optB88-vdW predicts that Ta2Zr2GeSi [P4mm] has an E_form of -0.21 eV atom⁻¹.

PBEsol gives CaMg2P2O8 [P-3, #147] (in the SrMg2P2O8 lattice) (remark: without LO-TO splitting) a highest Γ-point phonon frequency of 1137 cm^-1.

HSE06 predicts that CsK3S2 [P-4m2] has a calculated E_g^dir of 3.106 eV.

PET-OMAD-S (machine-learned potential) predicts that KSnSb [P3m1, #156] has a volume of 35.4 Å³/atom. As measured, KSnSb (P63mc) has a volume of 35.89 Å³/atom (diffraction).

GW (G0W0 from HSE06) gives Cu2ZnSiSe2Te2 [Fmm2] a calculated E_g^dir of 1.141 eV.

r2SCAN gives rhombohedral lanthanum gallate [R-3c, #167] (pressure: 5 GPa) a volume of 11.5 Å³/atom. Experimentally, LaGaO3 (R-3c) at ambient pressure has a volume of 11.91 Å³/atom (diffraction).

PBEsol predicts that ordered Ga0.5Al0.5N [P4/nmm, #129] (shear strain of +1.5% between the [110] and [001] directions) has a lowest zone-center optical phonon frequency (negative if imaginary) of 157.1 cm^-1, a lattice thermal conductivity at room temperature, averaged over x, y and z of 17.82 W m-1 K-1, an in-plane (⊥ c) lattice thermal conductivity at room temperature of 20.03 W m-1 K-1, a c-axis component of the lattice thermal conductivity tensor at room temperature of 13.40 W m-1 K-1 and a Tr(κ_L)/3 at room temperature with zero isotopic mass variance of 17.91 W m-1 K-1.

r2SCAN gives Ca2TaNO3 [Cmcm] a lowest zone-center optical phonon frequency (negative if imaginary) of -159.8 cm^-1.

PBEsol gives MgBe7S5Se3 [P3m1, #156] a Debye temperature from elastic constants of 504.1 K.

PET-OMAD-S (machine-learned potential) predicts that CaIn2Si2 [P-3m1, #164] has a c44 of 23.26 GPa, a Poisson's ratio ν_H in the Hill approximation of 0.270, a polycrystalline longitudinal sound velocity of 4.330 km/s, a speed of sound (shear waves, polycrystal) of 2.431 km/s and a Debye temperature from elastic constants of 280.3 K.

PBEsol gives kesterite Cu2ZnSnSe4 [I-4] (-0.5% biaxial strain in the (100) plane) a lowest zone-center optical phonon frequency (negative if imaginary) of 58.10 cm^-1.

PBEsol predicts that NiSnSb [R-3m, #166] has an average DOS within approximately ±0.2 eV of the Fermi level of 0.522 states/eV per atom, a Voigt–Reuss–Hill shear modulus of 17.45 GPa, a VRH Young's modulus of 49.35 GPa, a c11 of 118.6 GPa, a c12 of 79.56 GPa and a c13 of 90.83 GPa.

r2SCAN gives In5NP3As [Imm2, #44] (remark: doubtful: the gap is so narrow that the bands may be inverted) a harmonic average of the effective mass of holes over crystal directions of 0.065 m_0.

rVV10 gives CuSeO3 [P-1] (remark: not the ground state) a maximum local spin moment of 0.594 Bohr magnetons. Measurements on CuSeO3 (monoclinic, P21/c) find an ordered moment of 0.46 μB (for Cu, 1.5 K, neutron diffraction).

r2SCAN gives BaZrN2O8 [P-3m1, #164] (remark: doubtful) a harmonic average of the effective mass of holes over crystal directions of 2.610 m_0.

r2SCAN gives ordered Sr2Sb0.75As0.25 [Amm2, #38] a mean nearest-neighbour (NN) distance of arsenic for a coordination number of 9 of 3.461 angstrom.